Calculated properties

TaCoNi2 (Pmmn) by SevenNet-l3i5 (machine-learned potential) (remark: without LO-TO splitting) → maximum zone-center phonon frequency (no LO-TO splitting) 248 cm-1
TiPdSi2 (P4/mmm), biaxially strained by +2% in the (001) plane, cell otherwise fixed by WC → density of states within about 0.2 eV of the Fermi energy 0.506 states/eV per atom, average electron speed at the Fermi level 4.277 10⁵ m/s
In6Rh2Pt (P-3m1), using the Mg6Rh2Pt cell parameters by r2SCAN → density of states within about 0.2 eV of the Fermi energy 0.355 states/eV per atom
NiNb2S4Se2 (C2/m), +3.6% shear strain between [001] and [010] by HISS → density of states within about 0.2 eV of the Fermi energy 0.110 states/eV per atom
SrCu6F8 (R-3) by r2SCAN → conduction-band effective mass 1.09 mₑ
CuAl3As2S2 (P-4m2) by LDA → mh* (harmonic average over directions) 0.418 mₑ
Cs2MgSnSe4 (I-42m) by WC → volume per atom 31.9 Å³ per atom
Ca4Mn3Zn (Pmm2), under an applied pressure of 3 GPa by r2SCAN → magnetic moment 1.42 μ_B/atom
Ga4S2Se3Te (Pm) by LDA → density of states within about 0.2 eV of the Fermi energy 0.127 states/eV per atom
CrAu3 (Pm-3m), 120° spiral magnetic order by r2SCAN → magnetic moment 0.00 μ_B/atom
Mn3B4 (Immm), under an applied pressure of 4 GPa by PBEsol → volume per atom 7.6 Å³ per atom; vs observed: Mn3B4 (Immm) at ambient pressure: volume 8.24 Å³/atom (diffraction)
Ga2AlPAs2 (Imm2) by PBEsol → unit-cell parameter a 3.961 Å, lattice parameter b 3.961 Å, c-axis lattice parameter 16.74 Å, crystallographic density Dx 4.391 g/cm3, ⟨dNN⟩ 2.413 Å, minimum first-shell distance around P 2.385 Å
SeO2 (C2/c) by r2SCAN+D3(BJ) → crystallographic density Dx 4.171 g/cm3, ⟨dNN⟩ 1.746 Å, unit-cell parameter a 7.091 Å, lattice parameter b 5.082 Å, c-axis lattice parameter 4.975 Å, angle between the a and c axes of the conventional cell 99.63 degrees; vs observed: SeO2 (downeyite, P42/mbc): density 4.161 g/cm³ (X-ray)
MoRh4 (I4/mmm) by HSE06 → theoretical energy gap 0.00 eV
orthorhombic silicon phosphide by SevenNet-0 (machine-learned potential) (remark: doubtful: it includes the strain energy of another functional's geometry) → formation energy -0.17 eV atom⁻¹; vs observed: formation enthalpy -62 kJ/mol (298 K, relative to white phosphorus)
Pb6S2SeTe3 (Pmmm), biaxially strained by +1.5% in the (001) plane, cell otherwise fixed by r2SCAN → elastic strain energy 4.749 meV per atom, average of the two in-plane principal stresses (tension taken as positive) 1.555 GPa